HSE06 gives neutral In on the Sb site in CoNiInSb (Pmma) (32 atoms/cell) an electronic density of states near the Fermi level (within about 0.4 eV) of 0.328 states/eV per atom, a DOS spin polarization near E<sub>F</sub> of 4.67 %, a net μ<sub>spin</sub> per cell of 11.11 Bohr magnetons and a largest on-site spin moment of 1.726 Bohr magnetons.

TPSS predicts that Ag<sub>2</sub>CdSnS<sub>2</sub>Se<sub>2</sub> (C2) (remark: doubtful) has a calculated maximum gap around the Fermi energy of 0.213 eV.

PBEsol predicts that MnSe<sub>2</sub>O<sub>5</sub> (C2/c) has a volume of 13.8 Å³ per atom. As measured, MnSe2O5 (Pbcn) has a volume of 14.21 Å³/atom (diffraction).

r²SCAN predicts that CaNi<sub>3</sub>Sb<sub>2</sub>(100) (C2/m) (film thickness 21.3 Å) has an E<sub>vac</sub> − E<sub>F</sub> of 4.03 eV.

PBEsol gives V<sub>3</sub>WCr(110) (C2/m) (film thickness 8.7 Å) a surface energy σ of 3.30 J m⁻².

OFR2 predicts that Au substituting for Si in Co<sub>2</sub>HfSi<sub>2</sub> (I4/mmm) (on 1 of 10 sublattice sites) (remark: doubtful: it includes the strain energy of another functional's geometry) has an energy of substitution of 2.48 eV.

PBEsol predicts that W substituting for Sc in ScAg<sub>3</sub>Zn<sub>2</sub> (P6<sub>3</sub>/mmc) (on 1 of 6 sublattice sites) has an electronic density of states near the Fermi level (within about 0.4 eV) of 0.496 states/eV per atom.

optB88-vdW predicts that Y6MnSn2 (P-62m) (remark: doubtful: it includes the strain energy of another functional's geometry) has a formation energy of -0.40 eV per atom.

LDA predicts that the (0001) surface of α-Ga2O3 (R-3c) (4.5 Å film) has an E<sub>vac</sub> − E<sub>VBM</sub> of 6.53 eV.

r²SCAN+rVV10 predicts that Mo<sub>4</sub>AlSi<sub>3</sub>Ge<sub>4</sub> (Imm2) has a formation energy of -0.28 eV per atom.

r²SCAN gives a neutral Ga vacancy defect (next to 1 Ga and 3 N) in Ga<sub>3</sub>AlNP<sub>3</sub> (R3m) (32 atoms/cell) an electronic density of states near the Fermi level (within about 0.4 eV) of 0.117 states/eV per atom.

LDA gives a neutral O vacancy (site 1 of 4) in monazite-type CaSO4 (P21/c) (24-atom cell, from the pure elements) (remark: doubtful: it includes the strain energy of another functional's geometry) a ΔE<sub>f</sub> of 3.46 eV.

HSE06 predicts that Sr<sub>2</sub>PdNi<sub>3</sub>Ge<sub>4</sub> (C222) has an electronic density of states near the Fermi level (within about 0.4 eV) of 0.407 states/eV per atom.

SCAN predicts that a neutral La vacancy defect in LaRh<sub>2</sub>P<sub>2</sub> (P4/nmm) (40-atom cell, chemical potentials of the pure elements) (remark: doubtful: it includes the strain energy of another functional's geometry) has a ΔE<sub>f</sub> of 5.21 eV.

r²SCAN gives MgIr<sub>2</sub>In(110) (Fm-3m) (film thickness 8.9 Å) an E<sub>vac</sub> − E<sub>F</sub> of 4.50 eV.

LDA+SOC gives MnCo2Ge (Fm-3m) an electronic density of states near the Fermi level (within about 0.4 eV) of 0.543 states/eV per atom, a largest on-site spin moment of 2.924 Bohr magnetons and a largest absolute orbital contribution to an atom's magnetic moment of 0.031 Bohr magnetons. When MnCo2Ge (Fm-3m) is measured, the ordered moment is 3.25 μB (for Mn, XMCD).

LDA gives In<sub>3</sub>BiSe(010) (P2<sub>1</sub>/m) (film thickness 8.9 Å) an E<sub>vac</sub> − E<sub>CBM</sub> of 4.35 eV.

mBEEF gives Cl substituting for B in Mg<sub>2</sub>Rh<sub>5</sub>GaB<sub>2</sub> (P4/mbm) (on 1 of 8 sublattice sites) an electronic density of states near the Fermi level (within about 0.4 eV) of 0.276 states/eV per atom.

PBEsol gives InGa<sub>2</sub>B<sub>2</sub>Sb<sub>5</sub>(11-20) (R3m) (film thickness 6.1 Å) a surface energy σ of 0.32 J m⁻².

r²SCAN gives Cu2C3S3 (P-1) a lattice parameter a of 3.885 angstrom, a b of 8.232 angstrom and a unit-cell parameter c of 8.319 angstrom.

PBEsol gives Al substituting for Sn in alpha-Sn (Fd-3m) (6.25% Al) an electronic density of states near the Fermi level (within about 0.4 eV) of 0.197 states/eV per atom.

BLYP predicts that neutral Au on the Bi site in CaAuBi (R-3m) (24-atom cell, chemical potentials of the pure elements) (remark: doubtful: it includes the strain energy of another functional's geometry) has a ΔE<sub>f</sub> of 0.20 eV.

r²SCAN gives Mg3Cd2Zn3O8 (Cm) a lattice parameter a of 22.33 angstrom, a b of 3.320 angstrom and a unit-cell parameter c of 5.740 angstrom.

PBEsol predicts that Ca2Au2AsSb (P3m1) has a lowest optical phonon frequency at Γ (imaginary shown as negative) of 53.21 1/cm.